With GGA-PBE, we obtain for hexagonal WP (tungsten phosphide) in #187 (uniaxially strained by +2% along [11-20], zero transverse strain) a DOS near EF (about ±0.2 eV) of 0.426 states/eV per atom, a mean magnitude of the group velocity on the Fermi surface of 6.248 10⁵ m/s, a strain energy per atom of 6.222 meV per atom and a uniaxial stress (+ tensile, − compressive) of 6.777 GPa. With LDA, we obtain for tetragonal PdZnAl4 in #97 ((100) in-plane biaxial strain of +2.4%) a DOS near EF (about ±0.2 eV) of 0.360 states/eV per atom. With GGA-PBEsol, we obtain for monoclinic Ge2In2STe4 in #8 a DOS near EF (about ±0.2 eV) of 0.297 states/eV per atom. Calculations on monoclinic FeNiP2I2 in #6 (at 6 gigapascals) with r²SCAN+rVV10 yield a DOS near EF (about ±0.2 eV) of 0.472 states/eV per atom. With LDA, we obtain for CuSbCl2I2 in P3m1 (at 1 GPa) a DOS near EF (about ±0.2 eV) of 0.619 states/eV per atom. With GGA-PBE, we obtain for CoAuAl3 in P3m1 (+1% uniaxial strain along [0001]) a DOS near EF (about ±0.2 eV) of 0.228 states/eV per atom. With GGA-PBEsol, we obtain for B3 hafnium nitride a DOS near EF (about ±0.2 eV) of 0.317 states/eV per atom and a mean magnitude of the group velocity on the Fermi surface of 7.499 10⁵ m/s. With r²SCAN, we obtain for trigonal Mo2Pt3 in #164 a DOS near EF (about ±0.2 eV) of 1.156 states/eV per atom. Calculations on cubic Mo (molybdenum) in #229 with GGA-PBEsol yield a DOS near EF (about ±0.2 eV) of 0.630 states/eV per atom and a mean magnitude of the group velocity on the Fermi surface of 7.757 10⁵ m/s. With GGA-PBEsol, we obtain for PtNiSi2 in Pmn21 (+2% uniaxial strain along [100]) a DOS near EF (about ±0.2 eV) of 0.268 states/eV per atom, a strain energy per atom of 2.039 meV per atom and a uniaxial stress (+ tensile, − compressive) of 2.551 GPa. With r²SCAN+rVV10, we obtain for cubic RuTi in #221 (with the lattice vectors of RuAl) a DOS near EF (about ±0.2 eV) of 0.224 states/eV per atom and a mean magnitude of the group velocity on the Fermi surface of 8.242 10⁵ m/s. With optB88-vdW, we obtain for Ta5NbC3 in Cm (-3% biaxial strain in the (100) plane, other dimensions held) a DOS near EF (about ±0.2 eV) of 0.254 states/eV per atom. Calculations on orthorhombic ZrCoSi4 in #38 (with the lattice vectors of ZrPtSi4) with r²SCAN yield a DOS near EF (about ±0.2 eV) of 0.585 states/eV per atom. Calculations on trigonal BaSiCO in #156 with GGA-PBEsol yield a DOS near EF (about ±0.2 eV) of 0.873 states/eV per atom. Calculations on GeSiP2Cl2 in Pmm2 with LDA yield a DOS near EF (about ±0.2 eV) of 0.333 states/eV per atom. With r²SCAN+rVV10, we obtain for orthorhombic Ti2V2Si3Ge in #47 a DOS near EF (about ±0.2 eV) of 0.583 states/eV per atom. With LAK, we obtain for TiHfCN in P4/mmm (-2.4% biaxial strain in the (100) plane, other dimensions held) a DOS near EF (about ±0.2 eV) of 0.267 states/eV per atom and a mean magnitude of the group velocity on the Fermi surface of 7.272 10⁵ m/s. Calculations on MoAg in R-3m with r²SCAN+rVV10 yield a DOS near EF (about ±0.2 eV) of 0.717 states/eV per atom and a mean magnitude of the group velocity on the Fermi surface of 6.312 10⁵ m/s. Calculations on tetragonal MoSiC2 in #115 ((001) in-plane biaxial strain of +2%) with WC yield a DOS near EF (about ±0.2 eV) of 0.659 states/eV per atom and a mean magnitude of the group velocity on the Fermi surface of 3.975 10⁵ m/s. Calculations on orthorhombic PtTiSi2 in #31 with GGA-PBE yield a DOS near EF (about ±0.2 eV) of 0.376 states/eV per atom. Calculations on trigonal PdAgAuIn in #156 (with the lattice vectors of PdAgCuIn) with optB86b-vdW yield a DOS near EF (about ±0.2 eV) of 0.322 states/eV per atom and a mean magnitude of the group velocity on the Fermi surface of 8.920 10⁵ m/s. Calculations on A-type neodymium oxide with GGA-PBEsol yield a DOS near EF (about ±0.2 eV) of 2.505 states/eV per atom, a near-EF spin polarization of 100 % and a maximum site-projected spin moment of 2.828 μ_B. As measured, it has an ordered moment of 1.87 μB (trigonal A-type, ceramic, for Nd, 0.28 K, neutron powder diffraction). With GGA-PBE, we obtain for orthorhombic RuCoNiAl6 in #44 a DOS near EF (about ±0.2 eV) of 0.555 states/eV per atom. With GGA-PBEsol, we obtain for bcc gold a DOS near EF (about ±0.2 eV) of 0.281 states/eV per atom, a mean magnitude of the group velocity on the Fermi surface of 14.07 10⁵ m/s, an elastic constant C11 of 168.1 GPa, an elastic constant C12 of 178.2 GPa and an elastic constant C44 of 72.52 GPa. Calculations on tetragonal Sr2CdInBi4 in #119 with LDA yield a DOS near EF (about ±0.2 eV) of 0.302 states/eV per atom. Calculations on cubic NiMo2 in #225 with GGA-PBEsol yield a DOS near EF (about ±0.2 eV) of 1.293 states/eV per atom. Calculations on monoclinic Ti3Co2Al2 in #12 ((001) in-plane biaxial strain of -0.75%) with GGA-PBE yield a DOS near EF (about ±0.2 eV) of 0.858 states/eV per atom. Calculations on tetragonal KTi2CP in #99 ((110) in-plane biaxial strain of -0.75%) with GGA-PBEsol (remark: doubtful) yield a DOS near EF (about ±0.2 eV) of 0.316 states/eV per atom. With GGA-PBE, we obtain for cubic MoCrSe6 in #225 a DOS near EF (about ±0.2 eV) of 1.007 states/eV per atom, a near-EF spin polarization of 24.76 % and a maximum site-projected spin moment of 2.009 μ_B. Calculations on orthorhombic Ti3NbSi2Ge2 in #47 (at 16 gigapascals) with r²SCAN yield a DOS near EF (about ±0.2 eV) of 0.516 states/eV per atom. Calculations on orthorhombic TaVW2 in #47 with GGA-PBEsol yield a DOS near EF (about ±0.2 eV) of 0.877 states/eV per atom and a mean magnitude of the group velocity on the Fermi surface of 5.111 10⁵ m/s. With GGA-PBEsol, we obtain for monoclinic Ti4Si3Ge in #10 (under uniaxial strain of +1.6% in the [001] direction) a DOS near EF (about ±0.2 eV) of 0.526 states/eV per atom, a strain energy per atom of 1.876 meV per atom and a uniaxial stress (+ tensile, − compressive) of 2.697 GPa.